Simulation summary

monoclinic Ta$_5$Nb$_2$Ge$_4$C$_4$ (space group P2/m) | DFT (r2SCAN) | formation energy from the elements: -0.48 eV atom⁻¹
tetragonal Hf$_6$IrGa$_2$ (space group I4/mcm) | DFT (r2SCAN) | calculated density: 13.29 g/cm^3 | energy relative to competing phases: 52 meV/atom | crystal binding energy relative to isolated atoms: 6.19 eV atom⁻¹ | D(E$_F$): 0.66 per eV per atom
rhombohedral AlGe$_8$ (space group R$\bar{3}$m) | DFT (r2SCAN) | net spin moment: 0.00 μ_B/atom
monoclinic Bi$_7$RuO$_8$(NO$_3$)$_8$(010) surface (space group P2) | r²SCAN+rVV10 | E$_{surf}$: 0.18 J m⁻²
trigonal Zr$_2$N$_2$Se (space group P$\bar{3}$m1) | QSGW with the vertex | vertex-corrected QSGW band gap: 1.45 eV | minimum direct band gap from QSGW with vertex corrections: 2.71 eV
tetragonal BaSrAl$_6$Si$_2$ (space group P4/mmm) | a learned potential, on a structure that the potential relaxed and DFT didn't | volume after relaxation with a machine-learning interatomic potential instead of DFT: 21.84 Å^3/atom | energy of formation ΔE$_f$ from a machine-learned interatomic potential at the geometry optimized with that potential rather than DFT: -0.268 eV atom⁻¹ | energy relative to competing phases from a machine-learning potential, on a geometry optimized with the potential but not with DFT: 56 meV/atom
orthorhombic GeIr$_2$O$_6$ (space group Pmma) | hybrid DFT (HSE06) | calculated density: 10.04 g/cm^3 | energy relative to competing phases: 40 meV/atom
L12 MnPt$_3$(111) surface (space group Pm$\bar{3}$m) | DFT (r2SCAN) | molecular H$_2$S adsorption energy (DFT, r2SCAN): -0.40 eV
rhombohedral CsNdTe$_2$ (space group R$\bar{3}$m) | DFT-PBEsol | PBEsol band gap excluding f states (at the Hubbard-I valence): 1.1 eV
3R-AgNiO2 (space group R-3m) | DFT-PBEsol | largest atomic magnetic moment: 0.59 μB | saturation magnetization: 0.00 T | magnitude of the spin polarisation P at the Fermi energy: 0.00 % | E(lowest non-FM order) − E(FM): -11 meV per magnetic atom; vs experiment: AgNiO2 (2H hexagonal, charge-ordered sqrt3 x sqrt3 cell, P6322): ordered moment 1.522 μB (for Ni, 4 K, neutron powder diffraction)
trigonal KSrCaNF$_2$ (space group P3m1) | DFT (r2SCAN) | compression modulus: 55 GPa
triclinic Mg$_2$HfSn$_3$I$_{14}$ (space group P1) | hybrid DFT (HSE06) | formation energy from the elements: -0.85 eV atom⁻¹
monoclinic Cs$_2$Ge$_2$SiO$_7$ (space group C2) | hybrid DFT (HSE06) | theoretical E$_{gap}$: 5.10 eV
orthorhombic AcIrSe$_3$ (space group Pnma) | DFT (r2SCAN) | modulus of elasticity in shear: 40 GPa | E: 104 GPa
hexagonal NaMg$_4$Ta$_9$Zn$_2$B$_{24}$ (space group P6/mmm) | DFT (r2SCAN) | formation energy from the elements: -0.45 eV atom⁻¹
Mg2RuCl6 (space group R-3) | r²SCAN+rVV10 | formation energy from the elements: -1.69 eV atom⁻¹
half-Heusler TiCoSb (space group F-43m), (111) surface, no spin | DFT (r2SCAN) (remark: may be polar) | E$_{surf}$: 1.97 J m⁻²
trigonal Tl$_2$WO$_6$ (space group P321) | r²SCAN+rVV10 | compression modulus: 139 GPa
monoclinic Ru$_2$Ir$_2$Si$_3$As (space group P2$_1$/c) | DFT (r2SCAN) | compression modulus: 231 GPa
triclinic Y$_7$GeW$_8$O$_{32}$ (space group P1) | r²SCAN+U | atomic volume: 12.5 Å^3/atom
KLiO (space group P4/nmm) | r²SCAN+rVV10 | calculated density: 2.71 g/cm^3 | energy relative to competing phases: 8 meV/atom | crystal binding energy relative to isolated atoms: 3.40 eV atom⁻¹
monoclinic Ca$_2$YGa$_3$HfSi$_2$O$_{14}$ (space group C2) | hybrid DFT (HSE06) | theoretical E$_g$^dir: 5.87 eV | calculated density: 4.86 g/cm^3 | energy relative to competing phases: 23 meV/atom
tetragonal Sn$_2$GeSi (space group I$\bar{4}$2d) | hybrid DFT (HSE06) | theoretical E$_g$^dir: 0.61 eV | bandgap calculated with spin–orbit coupling (SOC): 0.49 eV | calculated density: 5.03 g/cm^3 | energy relative to competing phases: 91 meV/atom
hexagonal KSc$_5$O$_2$ (space group P$\bar{6}$m2) | r²SCAN, with faces that a learned potential relaxed and DFT didn't | E$_f$ (5 nm NP, from slabs relaxed by MLIP, not DFT): -1.331 eV atom⁻¹